DFT results

2H epsilon-GaSe, beryllium dopant on a selenium site (site 1 of 2), substituted fraction x = 1/16 by optB86b-vdW (remark: doubtful: it includes the strain energy of another functional's geometry) => substitutional energy 3.71 eV
BiYO3 (space group Pna21) by rSCAN => calculated energy band gap 3.56 eV; vs expt.: BiYO3 (defective fluorite-type cubic, Fm-3m): smallest direct gap 3.6 eV (film, spectroscopic ellipsometry and optical transmission)
(010)-oriented Cs2TlSb surface (space group Imm2), 9.4 Å thick layer by DFT-PBEsol => conduction band minimum below the vacuum level 2.09 eV
SrRhPF (space group P4/nmm), sulfur dopant on a phosphorus site, substituted fraction x = 1/8 by DFT-PBEsol => substitutional energy 0.07 eV
MnPd4Al5 (space group P4/mmm) by SevenNet-0 (machine-learned potential) (remark: without LO-TO splitting) => highest phonon wavenumber at q = 0 (without LO–TO splitting) 315 cm⁻¹
(100)-oriented CdHg2S3 surface (space group Cmc21), 12.4 Å thick layer by DFT-HSE06 => E_surf 0.18 J/m²
(100)-oriented FePd2Ni6 surface (space group C2/m), 10.2 Å thick layer by HISS (remark: doubtful: the run may have ended in a false, metastable or unconverged electronic or spin state) => workfunction 4.28 eV
Au3Cu (space group Pmmn) by DFT-HSE06 => near-Fermi-level density of states (DOS, window half-width ≈ 0.2 eV) 0.238 states/eV per atom